DFT results

| Formula | Symmetry | Case | Method | Result | experimental value |
|---|---|---|---|---|---|
| tetragonal Ti₄Pt₃ | P4/mmm | wavelength: 633, thickness: 10 | PBEsol, from the optical spectrum | plasma energy of the free electrons 3.54 eV | - |
| Bi2ZnO6 | P42/mnm | - | r²SCAN | density 8.35 g/cm³; energy above competing phases 48 meV/atom; cohesive energy 3.62 eV/atom | - |
| orthorhombic Li₃SbS₄ | Pmn2₁ | - | a switching path | ideal switching field 32.2 MV/cm; ideal switching field over the depolarising field P/ε0 4.91 % | - |
| triclinic BiHF₆ | P1̄ | - | r2SCAN+rVV10 | frequency of ²⁰⁹Bi's highest NQR line 124.8 MHz | - |
| tetragonal Hf₂PdGe₂ | I4/mmm | element: Ge | a learned potential, harmonic, on a structure that the potential relaxed and DFT didn't | lowest optical phonon at Γ (negative if imaginary) by a learned potential 71 cm⁻¹; highest phonon at Γ without the LO shift by a learned potential 265 cm⁻¹; lowest phonon among the waves that double the cell (negative if imaginary) by a learned potential 19 cm⁻¹; most imaginary phonon (negative, or 0 if there is none) by a learned potential 0 cm⁻¹; top of the phonon spectrum by a learned potential 302 cm⁻¹; mean phonon frequency by a learned potential 131 cm⁻¹ | - |
| monoclinic Th₂RhAu | P2₁/m | - | r²SCAN | logarithmic mean energy of the phonons that couple in r2SCAN 7.2 meV; London penetration depth without defects in r2SCAN 73 nm; coherence length without defects in r2SCAN 413 nm; product of λ and the phonons' mean square energy 44 meV² | - |
| tetragonal RbCd₅As | P4/nmm | - | the learned potential PET-MAD, at its own relaxed structure and not DFT's | volume in a learned potential, at its own relaxed structure 24.85 Å³ per atom; formation energy in a learned potential, at its own relaxed structures -0.164 eV per atom; energy above rivals in a learned potential, at its own relaxed structures 81 meV per atom | - |
| hexagonal Ba₂B₃S₆Cl | P6̄ | - | HSE06 | formation energy -1.26 eV/atom | - |
| TiNb2Au2 | I4mm | - | r²SCAN | resistivity at 300 K of a square wire 8 nm wide in r2SCAN 42.4 μΩ cm | - |
| tetragonal Cs₂NaSbS₄ | I4̄2m | - | r2SCAN, of the electrons alone, at long wavelengths | birefringence 0.003; refractive index 1.939 | - |
| cubic PbIn₂O₄ | Fd3̄m | - | r²SCAN | theoretical least direct gap 2.64 eV | - |
| tetragonal BaHfN₂ | P4/nmm | - | PBE0 | band gap by PBE0 2.99 eV | band gap = 2.17 eV (polycrystal, optical absorption edge) |
| K2Na3LiSb2 | P-4m2 | - | r²SCAN | volume 27.4 Å³/atom | - |
| cubic KTcO₃ | Pm3̄m | - | r²SCAN | least plasma energy over polarisations 4.11 eV; share of sunlight that a flat surface absorbs 45 %; share of daylight that a film 20 nm thick passes 76 % | - |
| triclinic Li₃NiMoO₅ | P1̄ | - | derived from harmonic phonons (r2SCAN, with PBEsol+U's Born charges) | harmonic heat capacity per volume at 298 K by r2SCAN 3.55 MJ/(m³·K) | - |
| monoclinic Sc₂Se₃ | C2/m | - | r²SCAN | static dielectric constant 22.6 | - |